Calculated properties

According to TPSS, GeSi3C3Sn (space group P3m1) has a density of electronic states g(E) within roughly 0.2 eV on either side of the Fermi level of 0.168 states/eV per atom.
At the GGA-PBE level, TiCo2PtSi4 (space group Pm) (-3% uniaxial strain along [100], other dimensions held) shows a density of electronic states g(E) within roughly 0.2 eV on either side of the Fermi level of 0.565 states/eV per atom, a strain energy of 11.14 meV atom⁻¹ and a uniaxial stress (tension positive) of -8.818 GPa.
According to GGA-PBEsol, LuRhCo (space group Imma) (+1.5% biaxial strain in the (001) plane) has a density of electronic states g(E) within roughly 0.2 eV on either side of the Fermi level of 1.162 states/eV per atom, a spin polarization around the Fermi energy of -23.51 %, a maximum local spin moment of 0.828 μB, a strain energy of 4.935 meV atom⁻¹ and an average in-plane stress (tensile positive) of 2.974 GPa.
According to GGA-PBEsol, MnFeGe4 (space group I422) has a density of electronic states g(E) within roughly 0.2 eV on either side of the Fermi level of 0.543 states/eV per atom, a spin polarization around the Fermi energy of -23.63 % and a maximum local spin moment of 1.361 μB.
At the rSCAN level, Nb3Mo3PtAl (space group Pmm2) (-3% uniaxial strain along [100]) shows a density of electronic states g(E) within roughly 0.2 eV on either side of the Fermi level of 1.073 states/eV per atom.
At the r2SCAN meta-GGA level, PtNiSi (space group F-43m) (at 20 GPa) shows a density of electronic states g(E) within roughly 0.2 eV on either side of the Fermi level of 0.517 states/eV per atom and an avg. Fermi velocity vF of 7.662 10⁵ m/s.
According to GGA-PBEsol, Ba2RuTaO6 (space group P4/mmm) has a density of electronic states g(E) within roughly 0.2 eV on either side of the Fermi level of 0.317 states/eV per atom, a spin polarization around the Fermi energy of -21.22 % and a maximum local spin moment of 0.696 μB.
According to GGA-PBE, ScZr2Al (space group Fm-3m) has a density of electronic states g(E) within roughly 0.2 eV on either side of the Fermi level of 0.989 states/eV per atom and an avg. Fermi velocity vF of 2.510 10⁵ m/s.
According to GGA-PBEsol, TaWN2 (space group Pmm2) (+1% biaxial strain in the (010) plane, other dimensions held) has a density of electronic states g(E) within roughly 0.2 eV on either side of the Fermi level of 0.396 states/eV per atom, an avg. Fermi velocity vF of 5.054 10⁵ m/s, a strain energy of 6.033 meV atom⁻¹ and an average in-plane stress (tensile positive) of 9.207 GPa.
At the revTPSS level, Cu (+2.4% uniaxial strain along [111]) shows a density of electronic states g(E) within roughly 0.2 eV on either side of the Fermi level of 0.295 states/eV per atom, an avg. Fermi velocity vF of 11.00 10⁵ m/s, a strain energy of 4.016 meV atom⁻¹ and a uniaxial stress (tension positive) of 5.435 GPa.
At the WC level, cubic ZrN shows a density of electronic states g(E) within roughly 0.2 eV on either side of the Fermi level of 0.334 states/eV per atom, an avg. Fermi velocity vF of 10.17 10⁵ m/s, a GH of 163.5 GPa, a VRH Young's modulus of 407.1 GPa, an elastic tensor component C11 of 584.1 GPa and an elastic tensor component C12 of 107.2 GPa. In experiments on ZrN (Fm-3m), the shear modulus is 157 GPa (cubic rocksalt), the Young's modulus is 510 GPa (fcc), the C11 is 471 GPa (295 K, neutron scattering) and the C12 is 88 GPa (rock salt).
At the DFT-LDA level, Ni2AgCu3 (space group Pm) (-1.2% biaxial strain in the (001) plane) shows a density of electronic states g(E) within roughly 0.2 eV on either side of the Fermi level of 0.583 states/eV per atom, a strain energy of 4.027 meV atom⁻¹ and an average in-plane stress (tensile positive) of -4.625 GPa.